Benchmark for Sc2(SeO3)3 (P63/m)

Volume: calculated: r2SCAN+rVV10 15.15 Å³/atom; HSE06 16.56 Å³/atom; r²SCAN 15.9 Å³/atom | lab: 15.68 Å³/atom (diffraction)